DFT results

At the r²SCAN level, CsAgO (I4/mmm) shows a volume of 27.2 Å³ per atom. Measurements on CsAgO (I4/mmm) find a volume of 26.96 Å³/atom (diffraction).